Calculated properties

Compound  Symmetry  Case  Theory  Remark  Result  experimental value
Rb5Cl4I  P4/mmm  at 1 GPa  PBE  -  lowest optical phonon at the zone centre (negative if imaginary) -40.09 cm⁻¹  -
SSeSnZn  -  sheet  HSE06  doubtful  electron affinity 4.47 eV  -
tetragonal AsHMg2  No. 123  -  r2SCAN  -  density of states within about 0.2 eV of the Fermi level 0.029 states/eV per atom; shear modulus (Hill average) 45.36 GPa; Young's modulus (Hill average) 110.3 GPa; elastic constant C11 125.5 GPa; elastic constant C12 50.75 GPa; elastic constant C13 12.84 GPa  -
rhombohedral CHf4N4Ti  No. 160  ε_biax = -1.5% in the (10-10) plane  SevenNet-0 (machine-learned potential)  -  volume 11.2 Å³/atom  -
orthorhombic BaCaO6Zr2  No. 38  -  LDA  -  mean electron mass 0.75 m_e  -
6H-CSi  No. 186  initialized in form 2 of P63mc  PBE  -  calculated smallest direct gap 3.125 eV  CSi (3C, F-43m): smallest direct gap = 5.8 eV (X5v-X1c critical point transition, assigned with band calculation, reflectivity)
Al2O3  R3m  -  LAK  -  calculated smallest direct gap 5.123 eV  Al2O3 (R-3c): band gap = 8.8 eV
trigonal PbSe3Sn2  No. 164  -  HSE06  -  calculated band gap 0.15 eV  -
In2PAs  P3m1  -  PBE  -  density 4.973 g/cm³; mean distance to the nearest neighbour 2.610 Å; lattice constant a 4.285 Å; lattice constant c 7.045 Å; mean distance from the In site to its 4 nearest neighbours 2.631 Å  -
rhombohedral F4NaY  No. 166  -  rVV10  -  energy of formation -3.82 eV/atom  F4NaY (alloy, P-6): formation enthalpy = -2311 kJ/mol (298 K, oxide melt solution calorimetry)
Hf2ZrO6  I4/mmm  -  PBEsol  doubtful  hole mass (harmonic mean over directions) 0.706 m_e  -
Mg2SnSiO6  Cm  -  PBEsol  -  static permittivity 10.0  -
AlCu  R-3m  +2.4% biaxial strain in the (10-10) plane, other dimensions held  PBE  -  density of states within about 0.2 eV of the Fermi level 0.337 states/eV per atom; energy relative to the unstrained cell 11.15 meV/atom; mean in-plane stress, positive in tension 5.340 GPa  -
orthorhombic CrFe2O4  No. 74  -  r2SCAN  -  largest spin moment on one atom 3.940 μB  -
tetragonal Co2IrTi  No. 123  ε_biax = -0.5% in the (110) plane  optB88-vdW  -  density of states within about 0.2 eV of the Fermi level 1.084 states/eV per atom; mean Fermi velocity 3.085 10⁵ m/s  -
tetragonal F6LiMnV  No. 102  ε_biax = -0.75% in the (110) plane  r2SCAN  -  lattice constant a 4.688 Å; lattice constant c 9.295 Å; density 3.687 g/cm³; mean distance to the nearest neighbour 1.966 Å; shortest distance from Li to its first shell of neighbours 1.986 Å; longest distance from Li to its first shell of neighbours 2.070 Å  unstrained F6LiMnV (P42nm): a = 4.735, c = 9.41 Å (293 K, diffraction); unstrained F6LiMnV (trigonal, LiMnGaF6 type, P321): density = 3.705 g/cm³ (X-ray density)
WMoS2Te2  P-6m2  +1.6% biaxial strain in the (0001) plane  rVV10  -  strain normal to the (0001) plane -0.808 %  -
orthorhombic Ag3Ga2Ni3  No. 47  -  PBE  -  density 9.269 g/cm³; mean distance to the nearest neighbour 2.639 Å; lattice constant a 3.734 Å; lattice constant b 3.958 Å; lattice constant c 7.747 Å; mean distance from the Ni site to its first shell of neighbours 2.758 Å  -
tetragonal O3ScY  No. 140  -  r2SCAN  -  calculated band gap 3.46 eV  O3ScY (amorphous): band gap = 6.0 eV (film)
Cd2Ga2O5  P-3m1  at 4 GPa  PBE0@PBE  -  calculated band gap 2.69 eV  -
hexagonal MnNiP  No. 189  ε_biax = -1.6% in the (0001) plane  PBE  -  net moment 0.77 μB/atom  -
rhombohedral CdSe2Zn  No. 160  ε_biax = +1.5% in the (0001) plane  GLLB-SC  -  calculated band gap 1.58 eV  unstrained CdSe2Zn (alloy, F-43m): band gap = 2.1 eV (experimental value quoted from Adachi's 2009 compilation)
orthorhombic Bi3GaIn2  No. 21  ε_biax = +0.8% in the (100) plane  PBEsol  doubtful  energy relative to the unstrained cell 0.836 meV/atom  -
tetragonal AlTa  No. 123  -  PBEsol  -  density 10.54 g/cm³; mean distance to the nearest neighbour 2.802 Å; lattice constant a 2.802 Å; lattice constant c 4.175 Å; mean distance from the Ta site to its 12 nearest neighbours 2.853 Å  -
orthorhombic AlGa5Sb6  No. 21  ε_biax = -3% in the (001) plane  PET-MAD-S 1.6 (machine-learned potential)  -  volume 28.1 Å³/atom  -
orthorhombic MoN4W3  No. 25  ε_biax = +1.6% in the (100) plane  PBE  -  density of states within about 0.2 eV of the Fermi level 0.530 states/eV per atom; energy relative to the unstrained cell 11.07 meV/atom; mean in-plane stress, positive in tension 10.10 GPa  -
Na2Zn3Te4  P-43m  +1% biaxial strain in the (111) plane, other dimensions held  LDA  -  mean distance to the nearest neighbour 2.744 Å; shortest distance from Na to its first shell of neighbours 2.732 Å; longest distance from Na to its first shell of neighbours 2.808 Å  -
CsRbZrF6  P-3m1  -0.75% uniaxial strain along [1-100]  r2SCAN  -  lattice constant a 6.245 Å; lattice constant c 9.747 Å; density 4.252 g/cm³; mean distance to the nearest neighbour 2.234 Å; shortest distance from Cs to its first shell of neighbours 2.997 Å; longest distance from Cs to its first shell of neighbours 3.233 Å  -
MgCu2-type Al2Sc  -  -  PET-OMat-S (machine-learned potential)  -  shear modulus (Hill average) 71.90 GPa; Young's modulus (Hill average) 169.4 GPa; elastic constant C11 186.9 GPa; elastic constant C12 37.97 GPa; elastic constant C44 70.22 GPa; Poisson's ratio (Hill average) 0.178  -
rhombohedral B2NSb  No. 160  -  PBE  -  energy of formation 0.78 eV/atom  -
rhombohedral FePd  No. 166  keeping the NiFe lattice  PBE  -  mean distance to the nearest neighbour 2.512 Å; mean distance from the Pd site to its 12 nearest neighbours 2.519 Å  -
Ge2ZrTiO6  I4mm  -  PBE  -  hole mass (harmonic mean over directions) 0.736 m_e  -